With DFT (PBE), we obtain for a Sc dopant on a Ca site in cubic SnCaO3 (1 out of 8) a substitution energy of 2.38 eV.

Calculations on a sheet of Sn2ZrPtS4Se4 with r2SCAN meta-GGA yield an electron affinity (EA) of 5.38 eV.

With HSEsol, we obtain for a sheet of ordered W0.5Mo0.5Te2 (remark: doubtful: this k-mesh is coarse for a metal) a workfunction of 4.66 eV.

With DFT (PBE), we obtain for TiN (I4/mmm) a V/N of 9.6 Å^3/atom. Experiment gives TiN (Fm-3m) a volume of 9.49 Å³/atom (diffraction).

Calculations on β-NaFeO2-type MgSiN2 with DFT-LDA yield an a-axis lattice constant of 5.246 Å, a lattice parameter b of 6.421 Å and a c-axis lattice parameter of 4.960 Å. Experiment gives it a = 5.282, b = 6.459, c = 4.986 Å (293 K, powder XRD, on the paper's own axes).

Calculations on TiSiO4 (Pmn21) with SevenNet-l3i5 (machine-learned potential) yield an enthalpy of formation of -2.78 eV atom⁻¹.

Calculations on Si2CN4(100) surface (Aea2) (8.3-Å-thick slab) with DFT (PBE) yield an electron affinity (EA) of 2.87 eV.

With DFT (PBEsol), we obtain for neutral Li in an interstitial position in AlGaSc2O6 (R3) (40-atom simulation cell) a maximum atomic displacement in the host lattice of 0.538 Å.

Calculations on ZrHfNi3CoSi4 (P2) with DFT (PBE) (remark: doubtful: it includes the strain energy of another functional's geometry) yield a mixing energy relative to Co4HfZrSi4 and Ni4HfZrSi4 in the Cmmm structure of 6.756 meV per atom.

Calculations on ordered Hf0.5Ti0.5O2 (I-4m2) with DFT-LDA (remark: doubtful: it includes the strain energy of another functional's geometry) yield an enthalpy of formation of -3.57 eV atom⁻¹. In experiments on HfTiO4 (orthorhombic alpha-PbO2 type, disordered, Pbcn), the formation enthalpy is -2034 kJ/mol, or -3.513 eV/atom (powder, 298 K, oxide-melt solution calorimetry with tabulated oxide enthalpies).

With r2SCAN meta-GGA, we obtain for AgNa3O2 (Ibam) an a-axis lattice constant of 5.432 Å, a lattice parameter b of 10.84 Å and a c-axis lattice parameter of 5.882 Å. As measured, AgNa3O2 (Ibam) has a = 5.46, b = 10.9, c = 5.92 Å (diffraction, on the paper's own axes).

With PET-OMAD-S (machine-learned potential), we obtain for Nb3Au (Pm-3n) a V/N of 17.3 Å^3/atom. Measurements on Nb3Au (Pm-3n) find a volume of 17.66 Å³/atom (diffraction).

With DFT (PBE), we obtain for the (010) surface of Pt2GeSi (P21/m) (5.5 Å film) (remark: doubtful: it includes the strain energy of another functional's geometry) a surface energy of 1.26 J m-2.

Calculations on La3ScGe4Si4 (C222) with PET-OMAD-S (machine-learned potential) yield a frequency of the highest optical mode at Γ in the computed cell of 415.7 cm^-1.

With r2SCAN meta-GGA, we obtain for Ga5AlAs6(010) surface (Cm) (6.1-Å-thick slab) an IP of 5.40 eV.

Calculations on ordered Zr0.5Ti0.5O2 (C2/m) with DFT (PBEsol) yield a V/N of 13.2 Å^3/atom.

With r2SCAN meta-GGA, we obtain for ordered TiGa0.5Al0.5 (Pmmm) a bulk elastic modulus of 125 GPa.

Calculations on Zn substituting for Al in AgSb2AlTe5 (P3m1) (1 in 4) with SevenNet-l3i5 (machine-learned potential) (remark: doubtful: it includes the strain energy of another functional's geometry) yield a substitution energy of 0.26 eV.

With B3LYP+D4, we obtain for the (10-10) surface of 2H-CuGaO2 (P63/mmc) (5.1 Å film) a calculated band-gap energy of 2.57 eV. Experimentally, bulk CuGaO2 (delafossite) has an optical gap of 3.6 eV (direct absorption edge).

With r2SCAN meta-GGA, we obtain for Nb5TaP6(010) surface (Imm2) (5.0-Å-thick slab) (remark: doubtful: it includes the strain energy of another functional's geometry) a surface energy of 2.81 J m-2.

With r2SCAN+D3(BJ), we obtain for Ti2LiO4 (Imm2) a calculated band-gap energy of 0.00 eV.

Calculations on CdP2 (Pna21) with HSE06 hybrid DFT (remark: doubtful: the k-points may have missed a band edge, or a crossing of bands) yield a calculated widest gap in the density of states around EF of 2.291 eV and a calculated ε(lowest unoccupied) − ε(highest occupied) of 2.291 eV. Measurements on CdP2 (phase not stated) find a band gap of 1.93 eV (approximate).

Calculations on Ge substituting for As in zinc-blende GaAs (F-43m) (1 in 16) with DFT (PBEsol) yield an a-axis lattice constant of 5.691 Å, an average of the 4 shortest interatomic distances from the doping site of 2.426 Å and a volumetric strain based on volume per atom of 0.069 %.

With r2SCAN meta-GGA, we obtain for Au substituting for Zn in Cd3ZnS2Te2 (Cmm2) (1 in 4) a substitution energy of 2.17 eV.